Computed values

Task: estimate the r2SCAN+D3(BJ) result for a Sr atom occupying a Ca lattice site (Sr_Ca) (6-fold site) in Ca2LaRuO6 [Pc, No. 7] (1 out of 8) (remark: not the ground state).
Answer: net spin moment of the cell 12 μB and largest spin moment on one atom 1.807 μB

Q: What does PET-MAD-S 1.6 (machine-learned potential) give for stannite-type CZTS?
A: The elastic constant C44 is 41.64 GPa, the Poisson's ratio (Hill average) is 0.324, the longitudinal speed of sound in a polycrystal is 4.927 km/s, the transverse speed of sound in a polycrystal is 2.515 km/s and the elastic Debye temperature is 309.8 K.
As measured, Cu2ZnSnS4 (I-4) has a Debye temperature of 302 K (single crystal, calorimetric, heat capacity below 7 K).

Task: estimate the PBEsol result for the (010) surface of Y2PtSi [Amm2] (4.0 Å film) (remark: doubtful: the gap is so narrow that the bands may be crossed or inverted).
Answer: calculated smallest direct gap 0.182 eV

Task: estimate the TM result for a neutral Pd vacancy (V_Pd) (site 2 of 4) in Ca2ZrPd9 [P4/mmm, No. 123] (24-site supercell).
Answer: density of states within about 0.4 eV of the Fermi level 0.615 states/eV per atom

Task: estimate the PBEsol+DMFT result for a Fe atom occupying a Pt lattice site (Fe_Pt) (site 2 of 4) in PtSeTe [P3m1, No. 156] (x_Fe = 25%).
Answer: largest lasting moment of a d shell in the paramagnet 2.599 μB and largest instantaneous moment of a d shell 2.838 μB

Q: What does HSE06 give for Zr4Ag3Pd5Sn4 [P-43m]?
A: The volume is 18.4 Å³/atom.

Q: What does BEEF-vdW give for neutral antisite Sb on the Se sublattice (Sb_Se) in Sb6S2Se2Te5 [P-1, No. 2] (30-site supercell)?
A: The density of states within about 0.4 eV of the Fermi level is 0.309 states/eV per atom.

Task: estimate the PBEsol+U result for a (001) slab of BTO [C2/c, No. 15] (d_slab = 11.9 Å) (remark: doubtful: it includes the strain energy of another functional's geometry).
Answer: surface energy 0.55 J/m2